Q: What does HSE06@PBE give for the (010) surface of Ba₃P₄ (Fdd2) (9.2 Å film)?
A: The calculated lowest direct bandgap is 1.219 eV.

Task: estimate the PBE0 result for the (110) surface of ScAlN2 (P4/mmm) (17.2 Å film).
Answer: calculated lowest direct bandgap 2.893 eV

Task: estimate the PBEsol+D3(BJ) result for a freestanding sheet of SSeSn (C2/m) (2 layers).
Answer: calculated lowest direct bandgap 1.021 eV

Q: What does HSE06@PBE give for the (100) surface of AlIn₂P₂Sb (Imm2) (6.3 Å film)?
A: The calculated lowest direct bandgap is 1.153 eV.

Q: What does DFT (PBEsol) give for half-Heusler AuScSn (remark: doubtful: the gap is so narrow that the bands may be crossed or inverted)?
A: The calculated lowest direct bandgap is 1.384 eV.

Task: estimate the DFT-LDA result for a freestanding sheet of HfSSe (P-3m1) (3 layers).
Answer: calculated lowest direct bandgap 1.370 eV

Q: What does HSE03 give for the (110) surface of LaLuN₂ (P4/mmm) (12.4 Å film) (remark: doubtful: the k-points may have missed a band edge, or a crossing of bands)?
A: The calculated lowest direct bandgap is 0.167 eV.

In the lab, bulk Zr0.5Ti0.5O2 (alloy, Pbcn) shows a band gap of 3.65 eV (diffuse reflectance at room temperature).
Q: What does DFT (PBE) give for the (100) surface of ordered Zr₀.₅Ti₀.₅O₂ (I-4m2) (5.8 Å film)?
A: The calculated lowest direct bandgap is 2.753 eV.

Task: estimate the HSEsol result for cubic strontium fluoride.
Answer: calculated lowest direct bandgap 9.066 eV

When bulk ZnO (P63mc) is measured, the band gap is 3.2 eV (300 K).
Q: What does HSE06@PBE give for the (100) surface of body-centered tetragonal zinc oxide (5.5 Å film)?
A: The calculated lowest direct bandgap is 3.230 eV.

Q: What does PBE+D3(BJ) give for the (110) surface of Br₆CsRbSn (F-43m) (11.8 Å film)?
A: The calculated lowest direct bandgap is 1.454 eV.

In experiments on bulk Si3N4 (c (cubic), Fd-3m), the band gap is 4.8 eV.
Q: What does PBE0@PBE give for the (0001) surface of beta-silicon nitride (5.8 Å film)?
A: The calculated lowest direct bandgap is 4.468 eV.